| formula | symmetry | case | measured | functional | remark | result |
|---|---|---|---|---|---|---|
| CdZnPb2As4 | I-4, #82 | - | - | PBEsol | - | mean density of states in a window of roughly ±0.2 eV centred on EF 0.085 states/eV per atom |
| AuBGeO4 | I-4, #82 | - | - | r²SCAN | - | average electron effective mass 0.37 m_0 |
| rhombohedral Ca3SiO5 | R3m | - | - | M06-2X | - | computed Eg (direct) 7.071 eV |
| Ga6N5P | P31m, #157 | lattice fixed to that of Al6N5P | - | r²SCAN | - | computed energy gap 2.26 eV |
| Pb2O3 | P21/c, #14 | 12 GPa | - | PBEsol | without LO-TO splitting | highest-frequency Γ mode without LO–TO splitting 613 cm-1 |
| CuAg | Pmmn | on the lattice of AuAg | - | PBEsol | - | average nearest-neighbour interatomic distance 2.769 angstrom; average distance from the Cu site to its 12 nearest neighbors 2.866 angstrom |
| B11 TiCu | - | under biaxial strain of +2.4% in the (100) plane | unstrained TiCu (P4/nmm): volume 14.22 Å³/atom (diffraction) | EAM (force field) | - | atomic volume 15.0 Å³ per atom |
| MgLaAl2 | P4/mmm | - | - | MACE-MPA-0 (machine-learned potential) | without LO-TO splitting | highest-frequency Γ mode without LO–TO splitting 226 cm-1 |
| Ba2Ga3Si | P6/mmm, #191 | - | - | r²SCAN | - | mean density of states in a window of roughly ±0.4 eV centred on EF 0.430 states/eV per atom; highest Γ-point phonon frequency of the simulation cell 311.8 cm-1; mixing energy relative to BaSi2 and BaGa2 in the P-3m1 structure -45.99 meV per atom |
| ordered Ga0.8Al0.2Sb | I-4m2, #119 | - | - | PBEsol | doubtful: the gap is so narrow that the bands may be inverted | harmonic mean of the directional hole effective masses 0.043 m_0 |
| 1T-PtTe2 | - | - | volume 24.43 Å³/atom (diffraction) | optB86b-vdW | - | atomic volume 25.0 Å³ per atom |
| wurtzite BeO | P63mc, #186 | -1.5% axial strain in the [0001] direction | unstrained BeO (P63mc): band gap 10.6 eV | B3PW91 | - | computed Eg (direct) 9.895 eV |
| Be2ZnCdS4 | Pm, #6 | - | - | HSE06+BSE | - | real part of the complex refractive index at 589 nm with excitonic effects 2.531 |
| Na2CuPS4 | I-42m | - | - | HSE06 | - | E_form -0.70 eV/atom |
| PbB2SeS3 | C2 | - | - | r²SCAN | - | density ρ 4.763 g/cc; average nearest-neighbour interatomic distance 2.115 angstrom; a-axis lattice constant 5.254 angstrom; cell parameter along the b axis 10.40 angstrom; c 5.718 angstrom; conventional unit cell angle β 115.6 deg |
| Fe5Rh | C2/m, #12 | - | - | MACE-MPA-0 (machine-learned potential) | - | lowest optical phonon frequency at Γ (imaginary shown as negative) 138.9 cm-1 |
| CuNiO2 | C2/m, #12 | under biaxial strain of +0.5% in the (001) plane | - | LDA | - | mean density of states in a window of roughly ±0.2 eV centred on EF 0.363 states/eV per atom; average electron speed at the Fermi level 2.343 10⁵ m/s; spin polarization P close to the Fermi level 51.15 %; maximum spin magnetic moment on a single atom 1.009 μ_B |
| Zr2V3Mn | R-3m, #166 | - | - | HISS | - | mean density of states in a window of roughly ±0.2 eV centred on EF 0.640 states/eV per atom |
| NbMo7 | Cmmm, #65 | - | - | PET-OMAD-S (machine-learned potential) | without LO-TO splitting | highest-frequency Γ mode without LO–TO splitting 260 cm-1 |
| PbZn3TeSe2S | Pm, #6 | - | - | PBEsol | - | harmonic mean of the directional hole effective masses 0.722 m_0; isotropic shear modulus μ (Hill approximation) 15.22 GPa; modulus of elasticity (Hill average) 41.02 GPa; highest Γ-point phonon frequency of the simulation cell 304.7 cm-1; mixing energy relative to PbZn3TeSe3 and PbZn3TeS3 in the Pm structure -8.415 meV per atom; VRH Poisson's ratio 0.348 |
| zinc-blende ZnO | - | under biaxial strain of -0.8% in the (110) plane | unstrained ZnO (zinc blende, F-43m): band gap 3.27 eV | HSE06 | - | computed Eg (direct) 2.224 eV |
| CsCaLaCl6 | P312, #149 | lattice fixed to that of CsCaLaBr6 | - | PBEsol | without LO-TO splitting | highest-frequency Γ mode without LO–TO splitting 229 cm-1 |
| TiO | P-62m | +1.5% biaxial strain in the (0001) plane | - | GFN1-xTB (tight binding) | without LO-TO splitting | highest-frequency Γ mode without LO–TO splitting 453 cm-1 |
| CaMgAuAl | Cmc21 | - | - | r²SCAN | - | mean density of states in a window of roughly ±0.2 eV centred on EF 0.404 states/eV per atom |
| In2Ga2AlAs2Sb3 | Cm, #8 | - | - | B3LYP | - | computed energy gap 0.54 eV |
| rock-salt MgSe | Fm-3m, #225 | - | electronic permittivity 5.95 (rock-salt), refractive index 2.44 (rock salt, at 589 nm) | PBEsol | - | average electronic part of the relative permittivity 6.686; isotropically averaged refractive index n(λ → ∞) 2.586; birefringence n∥ − n⊥ relative to the optic axis 0.000 |
| MgTiAuPd | F-43m, #216 | - | - | PET-MAD-S 1.6 (machine-learned potential) | - | lowest optical phonon frequency at Γ (imaginary shown as negative) 63.99 cm-1 |
| CuNiZn2 | P4/mmm | - | - | PBEsol | - | mean density of states in a window of roughly ±0.2 eV centred on EF 0.390 states/eV per atom; average electron speed at the Fermi level 6.804 10⁵ m/s |
| MgPbSn2Te4 | P2/m, #10 | under biaxial strain of +1.5% in the (001) plane | - | r²SCAN | - | atomic volume 32.2 Å³ per atom |
| Mg2Ir2P | P4/mbm | - | - | r²SCAN | - | density ρ 9.627 g/cc; average nearest-neighbour interatomic distance 2.447 angstrom; a-axis lattice constant 6.062 angstrom; c 4.356 angstrom; average distance from the Ir site to its 2 nearest neighbors 2.292 angstrom |
| SiN2 | Pa-3, #205 | under uniaxial strain of +2% in the [111] direction, other dimensions fixed | - | SevenNet-l3i5 (machine-learned potential) | - | E(ε) − E(0) 6.720 meV per atom; longitudinal stress in uniaxial tension (+) or compression (−) 14.11 GPa |
| Pd2AuCu | P4/mmm, #123 | - | - | PBEsol | without LO-TO splitting | highest-frequency Γ mode without LO–TO splitting 220 cm-1 |